DFT results

* AgSrSb (101̄2) surface in No. 194: the study of adsorption in HSE06 (starting from r2SCAN's structures) (remark: at this coverage) adsorption energy E_ads of S at the HSE06 level -0.64 eV, E_ads(O) − E_ads(S) (HSE06) 1.00 eV
* ordered Hg₀.₇₅Cd₀.₂₅S in No. 121: HSE06 hybrid DFT calculated electronic band gap 0.82 eV
* post-perovskite Fe₂O₃: r2SCAN+U+rVV10 magnetization M 0.00 μ_B/atom; vs observed: Fe2O3 (γ (spinel structure), Fd-3m): saturation moment per atom 0.472 μB (1.3 to 4.2 K, ballistic magnetisation)
* MoMg₁₅Si₁₆O₄₈ in No. 8: r2SCAN meta-GGA bulk modulus B0 219 GPa
* GaNiLa in No. 14: r2SCAN+rVV10 cell volume per atom 20.4 A^3/atom; vs observed: volume 20.64 Å³/atom (diffraction)
* Y3InS6 in Cmc21: TASK TASK-calculated energy separation between the lowest direct gap and the fundamental gap 0.20 eV
* Fe2CoSn in F-43m, interstitial F: r2SCAN meta-GGA (remark: with a doubt in its output) binding energy of a single interstitial F atom -0.08 eV
* Sm₂O₃ (010) surface in No. 12: r2SCAN meta-GGA (remark: 4f levels left out) semilocal ionisation potential IP = E_vac − EV 4.79 eV, electron affinity at the semilocal level 0.52 eV
* monoclinic HfO₂, Pd_Hf: r2SCAN, against HSE06's band edges acceptor level above the VBM 2.39 eV, deepest defect level measured from the nearest band edge 2.55 eV
* Cd₈Mg₁₅BaTe₈Se₁₆ (1̄31) surface in No. 1: r2SCAN meta-GGA surface formation energy 0.36 J/m²
* V₆₄MgSi₃₁C₃₂ in No. 187: r2SCAN meta-GGA magnetization M 0.00 μ_B/atom
* InHg₂Br in No. 63: r2SCAN+rVV10 bulk modulus B0 23 GPa
* NaSbI4 in P2/c: r2SCAN+rVV10 cell volume per atom 39.1 A^3/atom
* wurtzite BeO in P63mc: DD-RSH-CAM calculated excess of the smallest direct bandgap over the fundamental bandgap at the DD-RSH-CAM level 0.00 eV
* In₈MgCa₂ in No. 123: r2SCAN meta-GGA cell volume per atom 26.1 A^3/atom
* Li2CaAg in Pnna, (101) surface: r2SCAN meta-GGA (remark: on (101), next to Ca and Li) final-state energy for NH₃ dissociation onto adjacent sites (r2SCAN) -1.62 eV
* AlMg₂CuSe₄ in No. 31: r2SCAN meta-GGA (remark: without LO-TO splitting) ω_max(Γ) 364 1/cm
* Bi₂Pb₄S₇ in No. 166, neutral V_S, S-rich: r2SCAN+rVV10 formation enthalpy 1.92 eV
* Cd₂GeSe₄ in No. 82: r2SCAN+rVV10 magnetization M 0.00 μ_B/atom
* CuNa₄TeO₆ in No. 13, neutral V_O, O-rich: r2SCAN meta-GGA formation enthalpy 3.45 eV
* Nb₆Li₅O₁₈ (21̄0) surface in No. 1: r2SCAN meta-GGA surface formation energy 0.79 J/m²
* monoclinic CrBr₃: r2SCAN+rVV10 bulk modulus B0 22 GPa; vs observed: CrBr3 (rhombohedral layered, ambient-pressure phase, R-3): bulk modulus 23 GPa (300 K, high-pressure X-ray powder diffraction)
* Ca₂P₂Se₆ in No. 14: HSE06 hybrid DFT valence-band Nv*K* at the HSE06 level 2.6, hole mass mh along the lowest-mass direction with the HSE06 hybrid functional 1.07 m_e, HSE06-calculated hole mass mh along the highest-mass direction 3.35 m_e, minimum vertical separation between the two highest valence bands near the VBM (HSE06) 0.05 eV, assured hole Fermi surface complexity factor (HSE06) 2.2, assured DOS mass md* for holes from HSE06 2.76 m_e
* NdSbO₄ in No. 14: HSE06 hybrid DFT (remark: 4f levels left out) calculated electronic band gap 4.12 eV
* TiRhSn in F-43m: DFT (PBEsol) ρ 7.88 g/cm^3, decomposition energy ΔEd (compound minus competing phases) 97 meV atom⁻¹, N(EF) 1.84 per eV per atom
* η-carbide-type Cu₂Ti₄O: r2SCAN meta-GGA E_f -0.97 eV/atom
* ε-Al₈Fe₅: r2SCAN meta-GGA bulk modulus B0 133 GPa
* Rh₆Zr₂H in No. 225: r2SCAN meta-GGA modulus of rigidity 126 GPa, elastic modulus 320 GPa
* phoenicochroite (CrPb₂O₅), (111̄)-oriented surface, no spin: r2SCAN meta-GGA surface formation energy 0.32 J/m²
* IrNi₃Sc₂Ge₄ in No. 99: r2SCAN meta-GGA modulus of rigidity 31 GPa, elastic modulus 87 GPa
* Ge₂Te₃ in No. 163: r2SCAN+rVV10 cell volume per atom 33.6 A^3/atom
* Cu2CdO3 in Pmmn: r2SCAN meta-GGA largest local moment 0.53 μ_B, μ0M 0.00 T, magnetic energy difference ΔE = E_other − EFM (lowest-energy other order) -115 meV per magnetic atom